First-principles data

r2SCAN run on Hf3ScTi4As4 (I4mm), at the lattice parameters of Hf3ScTi4P4 (remark: without LO-TO splitting) finished: ω_max(Γ) = 403 cm⁻¹
r2SCAN run on Cd3ZnS3Te (P3m1), +3% equibiaxial strain in (0001), other strain components zero (remark: without LO-TO splitting) finished: ω_max(Γ) = 304 cm⁻¹
r2SCAN run on Ag2InAlS2Se2 (C2) (remark: without LO-TO splitting) finished: ω_max(Γ) = 423 cm⁻¹
PBEsol run on NiWF6 (R-3) (remark: without LO-TO splitting) finished: ω_max(Γ) = 571 cm⁻¹
SevenNet-0 (machine-learned potential) run on LiFe2IO6 (R3), at the lattice parameters of LiNi2IO6 (remark: without LO-TO splitting) finished: ω_max(Γ) = 639 cm⁻¹
r2SCAN run on CoBiS (Pmn21), biaxial ε_∥ = +2.25%, (010) plane (remark: without LO-TO splitting) finished: ω_max(Γ) = 305 cm⁻¹
r2SCAN+D3(BJ) run on ditantalum pentoxide (Pmmn), at the lattice parameters of V2O5 (remark: without LO-TO splitting) finished: ω_max(Γ) = 1118 cm⁻¹
PBEsol run on ScAgO2 (P63/mmc) (remark: without LO-TO splitting) finished: ω_max(Γ) = 672 cm⁻¹
r2SCAN run on Al4PtNi (Cmmm) (remark: without LO-TO splitting) finished: ω_max(Γ) = 341 cm⁻¹
PET-OMat-S (machine-learned potential) run on copper(II) metasilicate (R-3) (remark: without LO-TO splitting) finished: ω_max(Γ) = 725 cm⁻¹
r2SCAN run on magnesium hafnate (R3c) (remark: without LO-TO splitting) finished: ω_max(Γ) = 762 cm⁻¹
PET-MAD-S 1.6 (machine-learned potential) run on LaPt4Pd (P-6m2) (remark: without LO-TO splitting) finished: ω_max(Γ) = 223 cm⁻¹
PBEsol run on TiRh5 (Cmmm), -1% uniaxial strain along [001] (remark: without LO-TO splitting) finished: ω_max(Γ) = 261 cm⁻¹
r2SCAN run on Cd2Hg2ZnS5 (R3m), biaxial ε_∥ = +1.5%, (0001) plane (remark: without LO-TO splitting) finished: ω_max(Γ) = 318 cm⁻¹
PET-OMat-S (machine-learned potential) run on Si3Ge7 (R3m), biaxial ε_∥ = +2%, (0001) plane (remark: without LO-TO splitting) finished: ω_max(Γ) = 431 cm⁻¹
r2SCAN run on Heusler TiCo2Al (remark: without LO-TO splitting) finished: ω_max(Γ) = 352 cm⁻¹
LDA run on carbon diselenide (Pa-3) (remark: without LO-TO splitting) finished: ω_max(Γ) = 1293 cm⁻¹
SOGGA run on K5PS (P4/mmm) (remark: without LO-TO splitting) finished: ω_max(Γ) = 182 cm⁻¹
r2SCAN run on La2NiN2 (I4/mmm) (remark: without LO-TO splitting) finished: ω_max(Γ) = 552 cm⁻¹
MACE-MPA-0 (machine-learned potential) run on cadmium monosulfide (R3m) (remark: without LO-TO splitting) finished: ω_max(Γ) = 274 cm⁻¹ [measured: CdS (F-43m): highest zone-centre phonon = 246 cm⁻¹ (film, 4.1 nm, 100 K, in situ resonant Raman)]
PET-OMat-S (machine-learned potential) run on inverse Heusler Fe2NiGa (remark: without LO-TO splitting) finished: ω_max(Γ) = 260 cm⁻¹
HSE06 run on ZrAu2Ga (Fm-3m) (remark: without LO-TO splitting) finished: ω_max(Γ) = 148 cm⁻¹
HSE06+D3(BJ) run on NbOCl2Br (C2/m) (remark: without LO-TO splitting) finished: ω_max(Γ) = 421 cm⁻¹
PBEsol run on Bi2PS (R-3m) (remark: without LO-TO splitting) finished: ω_max(Γ) = 222 cm⁻¹
PBEsol run on Ca2AgCuAs2 (P-6m2), at the lattice parameters of Sr2AgCuAs2 (remark: without LO-TO splitting) finished: ω_max(Γ) = 203 cm⁻¹
HSE06 run on Ti2TaAl3 (Pmmm) (remark: without LO-TO splitting) finished: ω_max(Γ) = 322 cm⁻¹
rVV10 run on As4Se5 (P21/m), at the lattice parameters of As4S5 (remark: without LO-TO splitting) finished: ω_max(Γ) = 237 cm⁻¹
r2SCAN run on BaSrH3Cl (C2/m) (remark: without LO-TO splitting) finished: ω_max(Γ) = 1039 cm⁻¹
HSE06 run on α-ditantalum carbide, biaxial ε_∥ = +0.8%, (11-20) plane (remark: without LO-TO splitting) finished: ω_max(Γ) = 680 cm⁻¹
PBEsol run on MgSiAsP (I212121) (remark: without LO-TO splitting) finished: ω_max(Γ) = 464 cm⁻¹
N12 run on In3Al3NP5 (P3m1), at 1.5 GPa (remark: without LO-TO splitting) finished: ω_max(Γ) = 528 cm⁻¹
vdW-DF-cx run on SrRh2Zn (R-3m) (remark: without LO-TO splitting) finished: ω_max(Γ) = 230 cm⁻¹